Calculated properties

HSE06 hybrid DFT predicts that Cs3SbO4 (Imm2) has a computed lowest direct bandgap of 4.395 eV.

HSE06+D3 gives Si₂H₈N₂ (P2₁/c) a computed lowest direct bandgap of 4.072 eV.

Experimentally, unstrained CdAl2Se4 (I-4) has a band gap of 3.08 eV (13 K, optical energy gap). HSE06@PBE predicts that defect chalcopyrite CdAl₂Se₄ (I4̄) ((001) biaxial strain, ε = +0.8%) has a computed lowest direct bandgap of 2.932 eV.

B3LYP gives C₆H₈Cl₂N₂Ni (P2/c) a computed lowest direct bandgap of 3.789 eV.

PBEsol+D3 gives Ca₄Mg₂As₂BiSb (Cm) a computed lowest direct bandgap of 1.052 eV.

DFT-LDA gives Ca₄Cu₄TeSSe₄ (P1̄) a computed lowest direct bandgap of 0.824 eV.

rev-vdW-DF2 gives Ba4Sb2S (I4/mmm) a computed lowest direct bandgap of 0.702 eV.

AM05 gives Zn₂HgS₂Te (I4̄m2) (under 1.5 GPa pressure) a computed lowest direct bandgap of 0.629 eV.

HSE06 hybrid DFT gives Zn3PbHg2S6 (P1) a computed lowest direct bandgap of 2.124 eV, a VRH shear modulus G of 16.40 GPa, a polycrystalline Young's modulus (Hill) of 45.08 GPa, a Poisson's ratio νH in the Hill approximation of 0.374, a polycrystalline longitudinal elastic wave velocity vl of 3.764 km s⁻¹ and a polycrystalline transverse sound velocity of 1.688 km s⁻¹.

DFT-LDA gives Sc4Ta3NbO16 (C2) a computed lowest direct bandgap of 3.325 eV.

HSE06 hybrid DFT predicts that Mg₄HgSe₅ (R3̄m) (lattice parameters set to Mg₄HgS₅ values) has a computed lowest direct bandgap of 1.717 eV and an optical transition energy (median) of 6.573 eV.

evGW0@r2SCAN predicts that SO₂ (Aea2) (+2% uniaxial strain parallel to [010]) has a computed lowest direct bandgap of 8.206 eV.

HSE06 hybrid DFT predicts that ZnInAsSe (R3m) (+4.5% biaxial strain in (0001), no Poisson relaxation) has a computed lowest direct bandgap of 0.760 eV, an optical transition energy (median) of 4.651 eV, a total energy per atom referenced to zero strain of 40.94 meV/atom and an average in-plane stress (tensile positive) of 5.197 GPa.

Experimentally, SrHgGeSe4 (Ama2) has a band gap of 2.42 eV (powder). HSE06 hybrid DFT predicts that SrHgGeSe₄ (Ama2) has a computed lowest direct bandgap of 2.098 eV.

HSE06 hybrid DFT gives Ta₄Ir₅As₅ (I4̄) a computed lowest direct bandgap of 1.519 eV.

SG4 gives Cs₆TeSO₈F₂ (F4̄3m) ((111) biaxial strain, ε = -1.5%) a computed lowest direct bandgap of 2.375 eV.

Experimentally, unstrained TiO2 (anatase, I41/amd) has a smallest direct gap of 3.5 eV. DD-RSH-CAM gives anatase TiO₂ ([001]–[100] shear strain: +2.25%) a computed lowest direct bandgap of 4.952 eV.

HISS gives Mg₂C₃ (C2/m) a computed lowest direct bandgap of 3.487 eV.

r2SCAN meta-GGA gives Ru₂As₂TeSe (P1̄) a computed lowest direct bandgap of 1.115 eV.

r2SCAN50 predicts that InGaAl8As4P6 (Pm) (-1.5% biaxial strain in the (001) plane) has a computed lowest direct bandgap of 4.073 eV.

DD-r2SCANH gives CH7N7O4 (Pc) (at 2 GPa) a computed lowest direct bandgap of 5.431 eV.

evGW@r2SCAN gives RbK₂Ag₃C₆ (C2/m) a computed lowest direct bandgap of 5.022 eV.

Experimentally, unstrained In2O3 (Ia-3) has a band gap of 2.6 eV. r2SCAN meta-GGA gives In₂O₃ (C2/m) ((001) biaxial strain, ε = +3%) a computed lowest direct bandgap of 1.275 eV.

HSE06 hybrid DFT gives NaCu2SbS4 (I-42m) (on the lattice of AgCu2SbS4) a computed lowest direct bandgap of 1.344 eV.

rVV10 gives C₁₄H₁₈Ag₂Cl₄N₂ (C2/m) a computed lowest direct bandgap of 0.493 eV.

B1WC predicts that RbAlSe₂O₈ (P3̄m1) (under 16 GPa pressure) has a computed lowest direct bandgap of 5.340 eV.

HSE06+D3(BJ) gives C₂₆H₁₀F₄S₄ (P2₁/c) (under 2 GPa pressure) (remark: doubtful: the cell isn't fully relaxed) a computed lowest direct bandgap of 2.754 eV and a reciprocal of the direction-averaged inverse hole effective mass of 3.982 m₀.

Experimentally, unstrained Sr2SnO4 (Cmce) has an optical gap of 4.6 eV (roughly, at an unstated temperature, by optical absorption). TPSS gives Sr2SnO4 (P42/ncm) (+1% uniaxial strain along [001]) a computed lowest direct bandgap of 3.121 eV.

HSE06+D3 predicts that FeNb₂S₆ (Cm) (-1.6% uniaxial strain parallel to [010]) has a computed lowest direct bandgap of 1.880 eV, a total energy per atom referenced to zero strain of 2.339 meV/atom and a tension-positive uniaxial stress of -2.456 GPa.

r2SCAN0 predicts that CsPdC₂N₂Br (I4/mmm) (under 4 GPa pressure) has a computed lowest direct bandgap of 3.246 eV.

B3LYP gives In2AlP2As (Cm) a computed lowest direct bandgap of 1.977 eV.

DFT-LDA gives CaTa2O6 (C2/m) a computed lowest direct bandgap of 4.147 eV.